Calculated properties

DFT-r2SCAN run on Ga3 N2 P1 (space group P3m1, #156), (0001) plane strained biaxially by +1.2% finished: lattice parameter a = 3.440 Å, lattice parameter c = 16.79 Å, density = 5.174 g cm⁻³, average distance from each atom to its closest neighbor = 2.030 Å, smallest first-neighbour distance of nitrogen = 1.947 Å, largest N–ligand distance in the first coordination shell = 2.069 Å
DFT-PBE run on Mo2 Nb1 S5 Se3 W1, nanosheet, biaxially strained in plane by -2% (remark: doubtful) finished: work function φ = 5.55 eV
PET-OMat-S (machine-learned potential) run on LiSrP (space group P-62m) finished: lowest zone-centre optic mode frequency (negative when imaginary) = 96.15 1/cm
DFT-PBEsol run on C14 TiZn2, (0001) plane strained biaxially by -3% finished: V/N = 13.8 A^3/atom [experiment: unstrained TiZn2 (P63/mmc): volume = 15.19 Å³/atom (diffraction)]
DFT-PBEsol run on layered perovskite Sr2MoO4 (space group I4/mmm, #139), under biaxial strain of +1.6% in the (100) plane, other dimensions fixed finished: N(E) within ~0.2 eV of EF = 0.366 states/eV per atom, ⟨σ∥⟩ (tension positive) = 5.294 GPa
DFT-PBE run on Cd5 S1 Se2 Te2 (space group R3m, #160), -0.5% strain applied along the [0001] axis finished: V/N = 31.4 A^3/atom
PET-OMat-S (machine-learned potential) run on Al1 As1 B1 Sb1 (space group Pmm2, #25) finished: bulk modulus = 75 GPa
DFT (LDA) run on Mg2TiO4 (space group P4122), -3% biaxial strain in the (001) plane finished: mh* (harmonic average over directions) = 1.788 m₀, strain energy = 12.97 meV/atom, ⟨σ∥⟩ (tension positive) = -6.783 GPa
DFT-PBEsol run on Ag1 B2 C2 Li1 (space group Imm2, #44) finished: V/N = 8.9 A^3/atom
SevenNet-l3i5 (machine-learned potential) run on CaCuH3 (space group Pm-3m) finished: Voigt–Reuss–Hill shear modulus = 16.97 GPa, Young's modulus E in the Hill approximation = 46.58 GPa, elastic constant C11 = 66.50 GPa, elastic constant C12 = 58.33 GPa, elastic constant C44 = 39.11 GPa
SevenNet-l3i5 (machine-learned potential) run on Ca1 S6 Sb2 Ti1 (space group R3, #146) finished: ΔEf = -0.89 eV/atom
SevenNet-0 (machine-learned potential) run on Al4 C5 Hf1 Zr1 (space group R3m, #160) finished: lowest zone-centre optic mode frequency (negative when imaginary) = 89.35 1/cm
TPSS run on In1 N4 Sc3 (space group R-3m, #166) finished: calculated band gap Eg = 0.69 eV
PET-OMat-S (machine-learned potential) run on Hf2 Mo1 N4 Nb1 (space group P3m1, #156), (0001) plane strained biaxially by +1.6% finished: strain energy = 6.924 meV/atom, ⟨σ∥⟩ (tension positive) = 5.977 GPa
DFT-PBEsol run on HfZr3N4 (space group Cmmm), +1.6% biaxial strain in the (010) plane finished: V/N = 12.0 A^3/atom
DFT-PBEsol run on Mo1 Nb2 W2 (space group C2/m, #12) finished: calculated band gap Eg = 0.00 eV
DFT (LDA) run on Co2NiFe (space group I4/mmm) finished: total magnetic moment per atom = 1.58 μ_B/atom
DFT-PBE run on As3 In4 P1 (space group P-43m, #215), under uniaxial strain of +2.25% in the [001] direction, other dimensions fixed finished: average distance from each atom to its closest neighbor = 2.646 Å, smallest first-neighbour distance of indium = 2.623 Å, largest In–ligand distance in the first coordination shell = 2.685 Å
PET-OMat-S (machine-learned potential) run on PdNi2 (space group P-3m1) (remark: without LO-TO splitting) finished: highest optical phonon frequency at Γ = 265 1/cm
PBE+D4 run on Ga1 In1 Se1 Te1 (space group R3m, #160), under biaxial strain of +1.5% in the (0001) plane, other dimensions fixed finished: strain energy = 3.492 meV/atom, ⟨σ∥⟩ (tension positive) = 1.207 GPa
DFT-PBEsol run on Hf2TaTiO8 (space group Pm) finished: N(E) within ~0.4 eV of EF = 0.320 states/eV per atom, electron spin polarization in an energy window around EF = 63.38 %, highest spin magnetic moment among all atomic sites = 0.449 Bohr magnetons
PBEsol+U run on B2 Hg1 O6 Ti1 (space group R-3, #148), (0001) plane strained biaxially by -0.75% finished: calculated band gap Eg = 2.20 eV
DFT (LDA) run on Ge1 O8 Sn3 (space group C2/m, #12) finished: calculated band gap Eg = 0.83 eV
PBE+D3(BJ) run on Bi1 Sb1 Te3, nanosheet, biaxially strained in plane by -1.5% finished: valence band maximum below the vacuum level = 4.92 eV